Simulation summary

Crystal	Symmetry	System	Method	Result	measured
Ge₂SbAlTe₅	P3m1, trigonal	ordered P3m1 structure with 20% unlike-atom pairs	hybrid DFT (HSE06)	computed band gap 0.21 eV	-
IrCo2	Immm	-	DFT-PBE	longest distance from Co to its first shell of neighbours 2.626 Å	-
HfFe₂BaO₆	R3, rhombohedral	-	PBE+U	computed band gap 2.05 eV	-
chalcopyrite BeSiN2	I-42d	-0.8% uniaxial strain along [001]	DFT-PBE	computed smallest direct gap 3.463 eV	-
MoO₃	-	two-dimensional crystal, strained +1.5% along both in-plane axes	DFT-PBEsol	electron effective mass 0.76 m_e	-
8H-ZnS	-	-	DFT-PBE	lowest optical phonon at the zone centre (negative if imaginary) 33.05 cm⁻¹; mean electronic relative permittivity 5.934; long-wavelength refractive index (mean over directions) 2.436; birefringence (extraordinary less ordinary index) 0.006	ZnS (cubic, F-43m): refractive index 2.35 (at 633 nm, bulk, mean index); ZnS (wurtzite, P63mc): size of the birefringence 0.004 (single crystal, at 1400 nm); ZnS (zincblende, F-43m): electronic permittivity 5.14
Sn3Si7C2	P3m1	at 2 GPa	DFT-PBEsol	lattice constant a 3.876 Å; lattice constant c 18.82 Å; density 3.911 g/cm³; mean distance to the nearest neighbour 2.238 Å; shortest distance from Sn to its first shell of neighbours 2.118 Å; longest distance from Sn to its first shell of neighbours 2.566 Å	-
Cu₄Br₃Cl	Pm3̄m, cubic	-	DFT-PBE	longitudinal speed of sound in a polycrystal 3.394 km/s; transverse speed of sound in a polycrystal 1.319 km/s; elastic Debye temperature 166.2 K; hole mass (harmonic mean over directions) 0.697 m_e	-
Al₃GaS₄	I4̄2m, tetragonal	at 7.5 GPa	DFT-PBEsol	lattice constant a 6.872 Å; lattice constant c 5.675 Å; density 3.457 g/cm³; mean distance to the nearest neighbour 2.397 Å; shortest distance from S to its first shell of neighbours 2.246 Å; longest distance from S to its first shell of neighbours 2.270 Å	-
SnTiPb₂O₆	P4/mmm, tetragonal	-	DFT-PBEsol	volume 12.8 Å³/atom	-
pyrite-type PtP2	Pa-3	+3% biaxial strain in the (001) plane, other dimensions held	DFT-PBEsol	lowest optical phonon at the zone centre (negative if imaginary) 116.8 cm⁻¹; mean electronic relative permittivity 20.87; long-wavelength refractive index (mean over directions) 4.568	-
Al₂InScO₆	P3̄m1, trigonal	at 9 GPa	DFT (LDA)	hole mass (harmonic mean over directions) 1.545 m_e	-
BeO	P4₂/mnm, tetragonal	-2% (001) biaxial strain	PBEsol+D3	volume 6.9 Å³/atom	unstrained BeO (P42/mnm): volume 6.97 Å³/atom (diffraction)
HfZrMoN3	P3m1	-	DFT-PBE	volume 11.5 Å³/atom	-
LiFe6Ge4	R-3m	+1.5% biaxial strain in the (0001) plane, other dimensions held	DFT-PBEsol	largest spin moment on one atom 1.779 μB; mean in-plane stress, positive in tension 4.817 GPa	-
VNbTaN₃	P3m1, trigonal	+2% [11̄00] uniaxial strain, lateral dimensions fixed	PW91	density of states within about 0.2 eV of the Fermi level 0.121 states/eV per atom	-
zinc-blende BP	F-43m	-	PET-OMat-S (machine-learned potential)	energy relative to the wurtzite structure -14.49 meV/atom	-
Al₂Co₂Ti	I4mm, tetragonal	+1% uniaxial deformation along [100]	DFT-PBEsol	density of states within about 0.2 eV of the Fermi level 0.741 states/eV per atom; energy relative to the unstrained cell 0.693 meV/atom; uniaxial stress, positive in tension 1.753 GPa	-
Hg6SeS2Te3	P31m	-2.25% biaxial strain in the (10-10) plane, other dimensions held	Stillinger-Weber (force field)	energy relative to the unstrained cell 10.57 meV/atom; mean in-plane stress, positive in tension -2.638 GPa	-
Na₃AsSe₃	R3c, rhombohedral	-	SevenNet-l3i5+D3(BJ) (machine-learned potential)	bulk modulus 25 GPa	-
GaScYN₃	P3m1, trigonal	-	PET-MAD-S 1.6 (machine-learned potential)	bulk modulus 188 GPa	-
NiFeB	Ima2, orthorhombic	-	DFT-PBE	density of states within about 0.2 eV of the Fermi level 0.750 states/eV per atom; spin polarisation near the Fermi level -48.78 %; largest spin moment on one atom 2.129 μB	-
S	P3121	+2.25% biaxial strain in the (0001) plane	PBE+D3(BJ)	energy relative to the unstrained cell 0.929 meV/atom; mean in-plane stress, positive in tension 0.345 GPa	-
Pd	-	-	DFT (r2SCAN)	density of states within about 0.2 eV of the Fermi level 2.059 states/eV per atom; mean Fermi velocity 2.914 10⁵ m/s; shear modulus (Hill average) 39.68 GPa; Young's modulus (Hill average) 111.1 GPa; elastic constant C11 214.4 GPa; elastic constant C12 171.6 GPa	shear modulus 43 GPa (polycrystal, coarse-grained, fully dense), Young's modulus 117 GPa (cold worked), C11 221 GPa (fcc, single crystal), C12 177.1 GPa (single crystal, 293 K, ultrasonic)